Computed values

We ran PBEsol+D3 on a Sb_Se center in BiKSeTe (R3m) (1 out of 7) (remark: doubtful: it includes the strain energy of another functional's geometry) and found that its substitution energy is 2.26 eV. We ran HISS on a neutral V_Al center in AlGaBeSe4 (I-4) (supercell of 56 atoms) and found that its computed widest gap near the Fermi level is 1.756 eV, its net spin moment of the cell is 3 μB and its largest spin moment on one atom is 0.382 μB. We ran DFT-r2SCAN on chalcopyrite ZnGeSb2 (I-42d) and found that its lattice constant a is 6.120 Å and its lattice constant c is 12.16 Å. We ran DFT-r2SCAN on In6Ga2Bi (C2/m) (remark: doubtful: it includes the strain energy of another functional's geometry) and found that its formation energy is 0.08 eV per atom. When the (100) surface of InCuMg2S4 (I-42m) (11.2 Å thick film) is calculated with DFT-HSE06, the mean distance to the nearest neighbour is 2.393 Å, the distance between the film's outermost nuclei is 11.28 Å and the shortest distance between two atoms is 2.133 Å. We ran r2SCAN+SOC on Rh8V (I4/mmm) and found that its density of states within about 0.2 eV of the Fermi level is 1.035 states/eV per atom. We ran TASK on Al8Fe4Ca (C2/m) and found that its density of states within about 0.4 eV of the Fermi level is 0.429 states/eV per atom, its spin polarisation near the Fermi level is -43.66 % and its largest spin moment on one atom is 2.331 μB. Measurements on Al8Fe4Ca (I4/mmm) find an ordered moment of 0.714 μB (for Fe, 4 K, neutron powder diffraction). When a vanadium substitutional on hafnium in ordered Hf0.5Ti1.5Al (P-3m1) (1 out of 6) is calculated with r2SCAN+SOC, the density of states within about 0.4 eV of the Fermi level is 0.917 states/eV per atom. When Mg4CaSrAs2P2 (Cmmm) is calculated with DFT-HSE06, the mean distance from Ca to its 8 nearest neighbours is 3.413 Å. When a Pb_Tl center in TlGeI3 (Pnma) (1 out of 8) is calculated with optPBE-vdW, the computed widest gap near the Fermi level is 1.820 eV and the computed gap between filled and empty levels is 0.000 eV. We ran DFT-r2SCAN on the (100) surface of ZnBeGe2As4 (I-42m) (5.5 Å thick film) and found that its work function is 4.74 eV. When the (0001) surface of Zr4Mg3 (P63/m) (7.5 Å thick film) is calculated with mBEEF, the density of states within about 0.2 eV of the Fermi level is 1.036 states/eV per atom. We ran SevenNet-0 (machine-learned potential) on Cu9Ag (Cmmm) and found that its lowest optical phonon at the zone centre (negative if imaginary) is 82.69 cm⁻¹. When ZnMoZrHf (P4mm) is calculated with MACE-MPA-0 (machine-learned potential), the elastic constant C44 is 54.18 GPa, the Poisson's ratio (Hill average) is 0.303, the longitudinal speed of sound in a polycrystal is 4.423 km/s, the transverse speed of sound in a polycrystal is 2.352 km/s and the elastic Debye temperature is 294.8 K. We ran DFT-PBEsol on a neutral V_Al center (site 1 of 3) in Al5Ti2 (P-1) (28-atom cell, Al-rich growth conditions) and found that its formation energy is 1.79 eV. We ran DFT-PBEsol on Al4RuTaTi2 (Pmm2) and found that its density of states within about 0.4 eV of the Fermi level is 0.683 states/eV per atom.